First-principles data

Task: estimate the GGA-PBEsol result for cubic ClCs (Fm3̄m) (using the RbCl cell parameters).
Answer: calculated smallest direct gap 4.899 eV
In experiments on unstrained ClCs (Pm-3m), the band gap is 8.3 eV.

Q: What does GGA-PBEsol give for α-GeTe (R3m)?
A: The lattice constant a is 4.160 Å, the lattice constant c is 10.46 Å, the density is 6.365 g/cm³ and the mean distance to the nearest neighbour is 2.832 Å.
Measurements on it find a = 4.16, c = 10.677 Å (powder XRD) and a density of 6.14 g/cm³.

Q: What does GGA-PBE give for antifluorite Li₂Se (Fm3̄m) ((110) plane strained biaxially by +0.5%) (remark: without LO-TO splitting)?
A: The highest zone-center phonon is 336 cm-1.

Q: What does MACE-MPA-0 (machine-learned potential) give for tetragonal O₆PbSrTi₂ (I4̄2m)?
A: The lowest optical phonon at the zone centre (negative if imaginary) is -154.2 cm⁻¹.

Task: estimate the SevenNet-0 (machine-learned potential) result for trigonal Ag₅AsInO₆ (P312).
Answer: elastic constant C44 17.68 GPa

Task: estimate the WC result for cubic AlLaO₃ (Pm3̄m) (+2.25% shear, axes [001] and [110]).
Answer: electron effective mass 0.52 m_e

Task: estimate the LDA result for a two-dimensional structure of ordered GaSe₀.₂₅S₀.₇₅ (in-plane uniaxial ε = -1.6%, ⊥ shortest lattice translation) (remark: doubtful).
Answer: hole mass (harmonic mean over directions) 4.311 m_e

Q: What does MACE-MPA-0 (machine-learned potential) give for MgZnSnSiO6 (R3)?
A: The shear modulus (Hill average) is 69.76 GPa, the Young's modulus (Hill average) is 182.2 GPa, the elastic constant C11 is 324.8 GPa, the elastic constant C12 is 136.3 GPa, the elastic constant C13 is 72.00 GPa and the elastic constant C33 is 233.0 GPa.

Task: estimate the vdW-DF-C09 result for YAH (AlO₃Y) ((112̄0) plane strained biaxially by +4.5%).
Answer: volume 12 Å³/atom
Measurements on unstrained AlO3Y (P63/mmc) find a volume of 12.34 Å³/atom (diffraction).

Q: What does GGA-PBE give for cubic ordered InSb₀.₇₅P₀.₂₅ (P4̄3m)?
A: The volume is 34 Å³/atom.

Q: What does GGA-PBE give for rhombohedral Ir₃NiSi₈ (R3̄m)?
A: The volume is 15 Å³/atom.

Q: What does GGA-PBE give for monoclinic Ni₇PtSi₈ (Cm) (at 7.5 GPa)?
A: The volume is 12 Å³/atom.

Q: What does r²SCAN give for trigonal N₃Sc₂Y (P3̄m1)?
A: The calculated smallest direct gap is 1.077 eV.

Q: What does PET-OMAD-S+D3(BJ) (machine-learned potential) give for hexagonal ordered W₀.₅Mo₀.₅S₂ (P6̄m2) (ε_[0001] = +0.5%, uniaxial)?
A: The energy relative to the unstrained cell is 0.118 meV/atom and the uniaxial stress, positive in tension is 0.463 GPa.

Task: estimate the GGA-PBEsol result for orthorhombic CdHgSeTe (Pmm2) (biaxially strained by -4.5% in the (010) plane, cell otherwise fixed).
Answer: energy relative to the unstrained cell 45.82 meV/atom and mean in-plane stress, positive in tension -5.565 GPa

Q: What does HSE06@PBE give for trigonal ordered Ge₀.₂Si₀.₈C (P3m1) (using the HfSi₄C₅ cell parameters)?
A: The calculated smallest direct gap is 3.993 eV.

Q: What does GGA-PBEsol give for trigonal N₃TiZr₂ (P3̄m1)?
A: The density of states within about 0.2 eV of the Fermi level is 0.340 states/eV per atom.

Q: What does LDA give for tetragonal AsBrNa₄ (I4/mmm) ((001) plane strained biaxially by -2%) (remark: without LO-TO splitting)?
A: The highest zone-center phonon is 232 cm-1.

Task: estimate the SevenNet-0 (machine-learned potential) result for rhombohedral BInNSb (R3m) (remark: doubtful: it relaxed to a cell whose proportions differ from the given one's by over 8%).
Answer: formation energy 0.0 eV/atom

Task: estimate the rev-vdW-DF2 result for BN (P-6m2) (+3% biaxial strain in the (0001) plane) (remark: doubtful).
Answer: hole mass (harmonic mean over directions) 0.974 m_e

Q: What does LDA give for B2 AlNi?
A: The volume is 11 Å³/atom.
In the lab, AlNi (Pm-3m) shows a volume of 11.96 Å³/atom (diffraction).

Q: What does PET-MAD-S 1.6 (machine-learned potential) give for monoclinic GeN₈PbSi₄ (Pm)?
A: The lowest optical phonon at the zone centre (negative if imaginary) is 61.43 cm⁻¹.

Task: estimate the GGA-PBE result for orthorhombic Co₃NiSi₈ (Cmmm) (uniaxially strained by +4.5% along [100], zero transverse strain).
Answer: mean distance to the nearest neighbour 2.342 Å, shortest distance from Co to its first shell of neighbours 2.335 Å and longest distance from Co to its first shell of neighbours 2.381 Å

Q: What does r²SCAN give for Ba4SrV5O14 (P-3m1)?
A: The magnetic moment is 0.2 μB/atom.

Q: What does GGA-PBE give for ThCr2Si2-type BaCo2As2 (I4/mmm) (spins ferromagnetic)?
A: The lattice constant a is 3.972 Å, the lattice constant c is 12.58 Å, the density is 6.775 g/cm³ and the mean distance to the nearest neighbour is 2.545 Å.
In experiments on BaCo2As2 (ThCr2Si2-type tetragonal, I4/mmm), a = 3.958, c = 12.67 Å (x-ray diffraction).

Q: What does GGA-PBEsol give for tetragonal ordered Mg₀.₈Zn₀.₂O (I4/m) ((001) plane strained biaxially by +1%)?
A: The strain normal to the (001) plane is -0.704 %.

Q: What does GGA-PBEsol give for CuCNTe (R3m)?
A: The static dielectric constant is 6.

Q: What does rev-vdW-DF2 give for fluorite F₂Mg (remark: doubtful)?
A: The lowest optical phonon at the zone centre (negative if imaginary) is 269.3 cm⁻¹.

Task: estimate the GGA-PBE result for hexagonal As₂MoNb (P6̄m2) (+1.2% shear, axes [11̄00] and [112̄0]).
Answer: density of states within about 0.2 eV of the Fermi level 0.704 states/eV per atom

Task: estimate the HSE06@PBE result for a two-dimensional structure of Bi₂GeSe₂Te₂.
Answer: calculated band gap 1.0 eV

Task: estimate the GGA-PBE result for cubic AgGa₂Li (Fm3̄m).
Answer: density 6.298 g/cm³, mean distance to the nearest neighbour 2.792 Å, lattice constant a 6.448 Å and mean distance from the Ag site to its 8 nearest neighbours 2.792 Å

Q: What does GGA-PBE give for zinc blende SZn (F4̄3m) (remark: without LO-TO splitting)?
A: The highest zone-center phonon is 264 cm-1.
Experimentally, it has a highest zone-centre phonon of 276.9 cm⁻¹ (inelastic neutron scattering at room temperature).